We ran revPBE+D3 on orthorhombic I [#64] and found that its calculated band-gap energy is 0.8 eV. In the lab, it shows a band gap of 1.3 eV.
When rock-salt CaSe is calculated with r2SCANh, the enthalpy of formation is -2.4 eV per atom. When it is measured, the formation enthalpy is -368.2 kJ/mol, or -1.908 eV/atom (B1, 298.15 K).
We ran r2SCAN meta-GGA on L12 PdAu3 [Pm-3m] and found that its enthalpy of formation is -0.1 eV per atom. In experiments on PdAu3 (alloy, Fm-3m), the formation enthalpy is -32 kJ/mol (298 K, direct reaction calorimetry).
When awaruite (Ni3Fe) is calculated with r2SCAN0, the total magnetic moment per atom is 1.5 Bohr magnetons per atom. When it is measured, the saturation moment per atom is 1.2 μB (Cu3Au type, 0 K, ordered state).
When BaMgF4 [Cmc21] is calculated with r2SCAN+D4, the volume is 14 Å³ per atom. As measured, it has a volume of 14.50 Å³/atom (200 K, diffraction).
When monoclinic Cu2GeS3 is calculated with r2SCAN meta-GGA, the cohesive energy per atom is 3.83 eV per atom.
We ran vdW-DF-cx on B6P [#166] and found that its speed of sound for longitudinal waves is 13.2 km s⁻¹, its transverse sound velocity is 8.50 km s⁻¹ and its θD is 1347 K. As measured, it has a Debye temperature of 1160 K (boron carbide type, from elastic constants, sound velocities).
We ran AFQMC, under hydrostatic pressure on K2Mg(CO3)2 [R-3m] (on the r2SCAN structure) (remark: in a supercell of 11 atoms, carried to the infinite crystal by the RPA) and found that its bulk modulus B0 is 56 GPa. Measurements on it find a bulk modulus of 57 GPa (single crystal, synchrotron single-crystal XRD in a diamond-anvil cell).